DFT results

crystal & symmetry & system & theory & remark & result & measured \\
\hline
Sc$_5$RuPd$_4$ & P4/mmm & - & r²SCAN+SOC & - & electronic DOS in a window of about ±0.2 eV centered on the Fermi energy 0.483 states/eV per atom & - \\
Ni$_5$CuIn$_4$ & P4/mmm & - & DFT-PBEsol & - & formation energy per atom -0.1 eV atom⁻¹ & - \\
ordered Mo$_{0.75}$W$_{0.25}$O$_3$ & Cm & +3% biaxial strain in the (001) plane & GLLB-SC & - & direction-averaged hole mass m$_h$ (harmonic mean) 2.637 mₑ & - \\
V$_4$S$_2$Te$_3$Se$_3$ & Pm & - & rVV10 & - & atomic volume 22 Å³ per atom & - \\
HfIr$_3$ & Pm-3m & at 2 GPa & DFT-PBEsol & - & C44 235.1 GPa; ν (Hill average) 0.270; longitudinal acoustic velocity (polycrystalline average) 5.143 km s⁻¹; transverse elastic wave velocity in the polycrystal 2.888 km s⁻¹; Debye temperature Θ$_D$ from the average sound velocity 388.2 K & - \\
CoNi$_6$Sb & P4/mmm & +0.5% biaxial strain in the (110) plane & DFT-PBEsol & - & computed E$_g$ 0.0 eV & - \\
C6H2B2Cl2O4 & P-1 & at 1 GPa & DFT (LDA) & - & atomic volume 11 Å³ per atom & C6H2B2Cl2O4 (P-1) at ambient pressure: volume = 13.04 Å³/atom (100 K, diffraction) \\
Al2SbP & I-42d & at 1 GPa & DFT-r2SCAN & - & atomic volume 25 Å³ per atom & - \\
Pb$_4$SSe$_2$Te & Imma & Imma order with 62% unlike pairs & LAK & doubtful: it includes the strain energy of another functional's geometry & relative energy vs. P2/m ordering 13.03 meV/atom & - \\
AsP3 & R3m & -0.75% biaxial strain in the (0001) plane & r²SCAN+D3(BJ) & - & atomic volume 21 Å³ per atom & - \\
europium hydride chloride & P4/nmm & -1% uniaxial strain along [110] & PET-OMat-S (machine-learned potential) & - & elastic strain energy 0.395 meV/atom; uniaxial tensile stress (negative in compression) -0.687 GPa & - \\
Pd$_2$Au$_3$AgIn$_3$ & P-62m & at 5 GPa & DFT-r2SCAN & - & ΔV/V$_0$ -3.701 % & - \\
MoGe2 & P6222 & -0.75% biaxial strain in the (0001) plane & DFT-r2SCAN & - & elastic strain energy 1.681 meV/atom; average in-plane normal stress (+ tensile, − compressive) -2.445 GPa & - \\
Ir$_4$AgCu & Amm2 & -2.4% uniaxial strain along [010] & DFT-PBEsol & - & electronic DOS in a window of about ±0.2 eV centered on the Fermi energy 1.166 states/eV per atom; elastic strain energy 8.915 meV/atom; uniaxial tensile stress (negative in compression) -9.498 GPa & - \\
lead monoxide & Fm-3m & - & LAK & - & atomic volume 19 Å³ per atom & PbO (P4/nmm): volume = 19.83 Å³/atom (295 K, diffraction) \\
C$_8$H$_{32}$B$_6$CrO$_2$ & P2$_1$/c & at 1.5 GPa & DFT-HSE06 & not the ground state; doubtful: the cells may be in different spin or electronic states, so their differences needn't come from the stated change & magnetic moment 0.1 μ_B/atom & - \\